Calculated properties

Rb2Ca2H4ClF in I4/mmm / DFT (r2SCAN) / computed smallest direct gap: 3.468 eV
orthorhombic ScGa₂AlN₄ in Amm2, #38, +0.75% uniaxial strain along [100] / DFT (LDA) / computed smallest direct gap: 2.738 eV
monoclinic MgHg₃SeTe₂S in Pm, #6 / HISS / computed smallest direct gap: 0.439 eV / hole mass (harmonic mean over directions): 0.181 m_e
tetragonal ordered AlP₀.₈As₀.₂ in I4̄m2, #119, -3.6% uniaxial strain along [100], other dimensions held / ωB97X (remark: doubtful: the k-mesh, or the interpolation on it, may be too coarse) / computed smallest direct gap: 7.569 eV
AlBN2 in P3m1, +6.75% shear strain between [11-20] and [1-100] / SCAN+rVV10 / computed smallest direct gap: 5.199 eV
RuTe2 in Pa-3, at 1 GPa / WC (remark: doubtful: the gap is so narrow that the bands may be crossed or inverted) / computed smallest direct gap: 0.299 eV
hexagonal BeO (beryllia) in P6₃/m, #176 / evGW0@PBEsol / computed smallest direct gap: 9.308 eV; vs measured: BeO (P63mc): band gap 10.59 eV (ground-state structure, not zinc-blende; at Γ)
wurtzite-stannite Cu₂CdSiS₄, at 5 GPa / hybrid DFT (HSE06) / computed smallest direct gap: 2.554 eV; vs measured: Cu2CdSiS4 (Pmn21) at ambient pressure: optical gap 2.52 eV (at an unstated temperature, by diffuse reflectance spectroscopy)
Li2CdI4 in I-42m / hybrid DFT (HSE06) / computed smallest direct gap: 4.100 eV
tetragonal KAgSO₄ in I4̄, #82 / hybrid DFT (HSE06) / computed smallest direct gap: 5.129 eV
rhombohedral Cd₂Sc₃InO₈ in R3̄m, #166 / rev-vdW-DF2 / computed smallest direct gap: 2.492 eV
trigonal RbTlS in P3m1, #156 / hybrid DFT (HSE06) / computed smallest direct gap: 2.231 eV